Calculated properties

| Crystal | Symmetry | Case | measured | Method | Remark | Result |
|---|---|---|---|---|---|---|
| NaSnGaF6 | P312 | - | - | LAK | doubtful: it includes the strain energy of another functional's geometry | formation enthalpy -2.89 eV per atom |
| YPd2Al | P63/mmc | at 6 GPa | - | HSE12 | - | density of states N(E) averaged over approximately EF ± 0.2 eV 0.421 states/eV per atom |
| CaPbZr2O6 | Imm2 | - | - | GGA-PBEsol | - | harmonic average of the effective mass of holes over crystal directions 1.780 m_e; maximum zone-centre phonon frequency ω_max of the modelled cell 769.3 cm⁻¹ |
| CClN | Pmmn | at 1.5 GPa | CClN (Pmmn) at ambient pressure: volume 21.63 Å³/atom (diffraction) | HSE06+D3 | - | average volume per atom 18.4 A^3/atom |